DFT results

compound & space group & case & method & remark & result & measured \\
\hline
Pb$_7$S$_2$Se$_5$ & R$\bar{3}$m, No. 166 & - & DFT (PBE) & doubtful & hole effective mass (harmonic mean over directions) 0.137 m_0 & - \\
Ni3PtSi4 & Pm & -2.4% uniaxial strain along [001] & DFT (r2SCAN) & - & theoretical bandgap 0.0 eV & - \\
Ho5Co18Ni3B4 & P6/mmm & - & DFT (PBE) & - & volume per atom 13 A^3/atom & - \\
GaAl$_5$P$_6$ & Cm, No. 8 & - & HSE06@PBE & - & theoretical smallest direct gap 2.467 eV & - \\
NbCoSi & P$\bar{6}$2m, No. 189 & - & SCAN & - & electronic DOS in a window of about ±0.2 eV centered on the Fermi energy 0.707 states/eV per atom & - \\
Sc$_2$InGaO$_6$ & P$\bar{3}$m1, No. 164 & - & DFT (PBEsol) & - & hole effective mass (harmonic mean over directions) 0.676 m_0; polycrystalline shear modulus in the Voigt-Reuss-Hill approximation 44.17 GPa; VRH-averaged elastic modulus E 121.8 GPa; second-order elastic constant C$_{11}$ 250.6 GPa; second-order elastic constant C$_{12}$ 210.1 GPa & - \\
ordered In$_{0.5}$Ga$_{0.5}$N & P3m1, No. 156 & -1.2% strain applied along the [0001] axis & HSE06@PBE & - & theoretical smallest direct gap 1.422 eV & In0.5Ga0.5N (alloy, wurtzite, P63mc): band gap = 1.75 eV (film, 295 K, optical absorption) \\
ZrWHfC$_3$ & P3m1, No. 156 & - & DFT (r2SCAN) & - & theoretical bandgap 0.0 eV & - \\
AlScTa$_2$O$_8$ & I$\bar{4}$, No. 82 & - & MACE-MPA-0 (machine-learned potential) & - & minimum optical phonon frequency ω$_{min}$ at the Γ point (imaginary modes negative) 49.87 1/cm & - \\
ZnTe & - & biaxially strained by +1% in the (110) plane & DFT (PBEsol) & - & calculated density 5.668 g/cm3; average nearest-neighbor distance 2.633 Å; shortest Zn–neighbor distance in the first coordination shell 2.633 Å; distance from Zn to its farthest first-shell neighbor 2.643 Å; lattice strain Δd/d$_0$ of the (110) planes -0.692 % & unstrained ZnTe (cubic, F-43m): density = 5.636 g/cm³ (single crystal, 298 K) \\
TiTaW & Imma, No. 74 & - & DFT (PBE) & - & electronic DOS in a window of about ±0.2 eV centered on the Fermi energy 0.931 states/eV per atom & - \\
MnBi$_2$P$_2$I$_2$ & R$\bar{3}$m, No. 166 & -1.5% (0001) biaxial strain, out-of-plane dimension fixed & rev-vdW-DF2 & - & theoretical bandgap 0.0 eV & - \\